First-principles data

1. Li2Ti3Pd2CuIn3 (space group I-4m2), (110) surface: r2SCAN meta-GGA surface energy 1.67 J/m²
2. KMo3S3 (space group P63/m): r2SCAN meta-GGA contrast of the reflectance between polarisations at 555 nm 15 points
3. CaAlB3O7 (space group P3m1): r2SCAN meta-GGA volume 8.4 Å³ per atom [measured: CaAlB3O7 (Cmme): volume 8.51 Å³/atom (diffraction)]
4. copper antimony ditelluride (CuSbTe2) (space group Pnma), temperature: 600, bands: hse06, carriers: electrons, doping: 19: phonons at Γ and the response to a field (r2SCAN+rVV10) static permittivity, as AMSET was given it 37.6, polar phonon's effective energy 12 meV